{"compound": "Lu₂Ge₂O₅", "space_group": "P3̄m1, trigonal", "method": "HSEsol", "theoretical smallest direct gap [eV]": 1.607}
{"compound": "VReSe₄", "space_group": "P3̄m1, trigonal", "system": "at a pressure of 0.5 GPa", "method": "vdW-DF-cx", "density of states within about 0.4 eV of the Fermi level [states/eV per atom]": 0.667, "spin polarisation near the Fermi level [%]": -8.73, "largest spin moment on one atom [μB]": 0.825}
{"compound": "Ga4TeSe2S", "space_group": "P3m1", "method": "vdW-DF-cx", "mean electron mass [electron masses]": 0.12}
{"compound": "Ti₂Si₃C₃Sn₂", "space_group": "R3m, rhombohedral", "method": "SevenNet-0 (machine-learned potential)", "volume [Å³ per atom]": 15.9}
{"compound": "TiCo₂Hg", "space_group": "Fm3̄m, cubic", "method": "PBE", "energy of formation [eV per atom]": -0.01}
{"compound": "In₃Na₅O₄", "space_group": "I4/mmm, tetragonal", "method": "PBEsol", "volume [Å³ per atom]": 16.9}
{"compound": "Tl₃AsSe₃", "space_group": "R3m, rhombohedral", "method": "PBE", "mean electron mass [electron masses]": 0.33}
{"compound": "half-Heusler NiMnSb", "system": "at a pressure of 5 GPa", "method": "PBEsol", "volume [Å³ per atom]": 15.8, "measured": "NiMnSb (F-43m) at ambient pressure: volume 17.29 Å³/atom (diffraction)"}
{"compound": "HfSnTe₄", "space_group": "Imma, orthorhombic", "method": "MACE-MPA-0 (machine-learned potential)", "energy of formation [eV per atom]": -0.50}
{"compound": "Co₂Ni₂GeSi₃", "space_group": "Pm, monoclinic", "system": "under biaxial strain of -1.5% in the (100) plane", "method": "MACE-MPA-0 (machine-learned potential)", "energy relative to the unstrained cell [meV/atom]": 4.488, "mean in-plane stress, positive in tension [GPa]": -3.979}
{"compound": "Zn₂SeTe", "space_group": "R3m, rhombohedral", "method": "MACE-MPA-0 (machine-learned potential)", "remark": "without LO-TO splitting", "top optical phonon [cm⁻¹]": 192}
{"compound": "Co₂Ni₃Cu₂", "space_group": "Cm, monoclinic", "method": "PBEsol", "net moment [μB per atom]": 0.68}